Calculated properties

WC run on LaSnPb2 in P4/mmm finished: volume per atom = 28.7 Å^3/atom
GGA-PBE run on zinc blende GaSb in F-43m finished: volume per atom = 30.0 Å^3/atom
r²SCAN run on orthorhombic Mo2TaW in Cmm2 finished: volume per atom = 16.2 Å^3/atom
WC run on rhombohedral InP3 in R-3m finished: volume per atom = 19.9 Å^3/atom; vs experiment: volume 19.79 Å³/atom (diffraction)
GGA-PBEsol run on cubic Br3CdCs finished: volume per atom = 33.1 Å^3/atom; vs experiment: volume 30.28 Å³/atom (diffraction)
GGA-PBE run on rock salt MgS in Fm-3m finished: volume per atom = 17.8 Å^3/atom; vs experiment: volume 17.61 Å³/atom (diffraction)
Tersoff (force field) run on Ge2Si in I41/amd, +1% biaxial strain in the (001) plane finished: volume per atom = 22.0 Å^3/atom
rev-vdW-DF2 run on cubic Pt in Fm-3m finished: volume per atom = 15.5 Å^3/atom; vs experiment: volume 15.08 Å³/atom (diffraction)
GGA-PBEsol run on ZrSiC2 in R3m, at 20 GPa finished: volume per atom = 11.9 Å^3/atom
GGA-PBEsol run on LiAsH6 in R-3 finished: volume per atom = 8.1 Å^3/atom
PET-MAD-S 1.6 (machine-learned potential) run on trigonal AgAl2Ti in P3m1 finished: volume per atom = 16.5 Å^3/atom
WC run on rhombohedral CNNaO in R3m finished: volume per atom = 14.4 Å^3/atom; vs experiment: volume 13.93 Å³/atom (diffraction)
SevenNet-0 (machine-learned potential) run on L12 Pd3Ti, under uniaxial strain of +1.6% in the [001] direction finished: volume per atom = 15.2 Å^3/atom; vs experiment: unstrained Pd3Ti (Pm-3m): volume 13.94 Å³/atom (diffraction)
GGA-PBE run on tetragonal CuRuTa2 in I4/mmm finished: volume per atom = 15.6 Å^3/atom
r²SCAN run on trigonal C2VW in P-3m1 finished: volume per atom = 9.9 Å^3/atom
LDA run on cubic Mo in Im-3m finished: volume per atom = 15.0 Å^3/atom; vs experiment: volume 15.59 Å³/atom (diffraction)
EAM (force field) run on TaW in Pm-3m finished: volume per atom = 16.8 Å^3/atom
PET-OMAD-S (machine-learned potential) run on B2 CaPd finished: volume per atom = 20.8 Å^3/atom
GGA-PBEsol run on PbS in P63/mmc finished: volume per atom = 26.0 Å^3/atom; vs experiment: PbS (Fm-3m): volume 25.98 Å³/atom (200 K, diffraction)
PET-MAD-S 1.6 (machine-learned potential) run on trigonal FNa2 in P-3m1 finished: volume per atom = 19.8 Å^3/atom
GGA-PBEsol run on Na3As-type Na3P finished: volume per atom = 22.9 Å^3/atom; vs experiment: volume 23.32 Å³/atom (165 K, diffraction)
LDA run on rhombohedral AsBInN in R3m finished: volume per atom = 13.1 Å^3/atom
GGA-PBEsol run on rhombohedral Li3Zn2 in R-3m finished: volume per atom = 14.6 Å^3/atom
PET-OMAD-S (machine-learned potential) run on tetragonal PbS3Ti in P4mm finished: volume per atom = 22.4 Å^3/atom
bond-order (force field) run on wurtzite CdSe in P63mc, at 4 GPa finished: volume per atom = 26.0 Å^3/atom; vs experiment: CdSe (P63mc) at ambient pressure: volume 28.05 Å³/atom (diffraction)
GGA-PBEsol run on zinc blende SeZn in F-43m, +1.6% (001) biaxial strain finished: volume per atom = 22.7 Å^3/atom; vs experiment: unstrained SeZn (F-43m): volume 22.76 Å³/atom (diffraction)
WC run on zinc blende BP in F-43m, under uniaxial strain of +0.75% in the [111] direction finished: volume per atom = 11.8 Å^3/atom; vs experiment: unstrained BP (F-43m): volume 11.68 Å³/atom (diffraction)
GGA-PBE run on cubic Pd in Fm-3m finished: volume per atom = 15.3 Å^3/atom; vs experiment: volume 14.71 Å³/atom (diffraction)
AM05 run on cubic AsHgZn in F-43m finished: volume per atom = 21.9 Å^3/atom
GGA-PBE run on hexagonal Os in P63/mmc, +1.6% (0001) biaxial strain finished: volume per atom = 14.7 Å^3/atom; vs experiment: unstrained Os (P63/mmc): volume 13.99 Å³/atom (diffraction)
GGA-PBEsol run on B3 BeS finished: volume per atom = 14.2 Å^3/atom
GGA-PBE run on HfWCN in P3m1 finished: volume per atom = 11.3 Å^3/atom